SrLa6OsI12 (R-3): calculated and measured properties

Volume: calculated: r2SCAN+rVV10 42.19 Å³/atom | expt.: 42.43 Å³/atom (diffraction)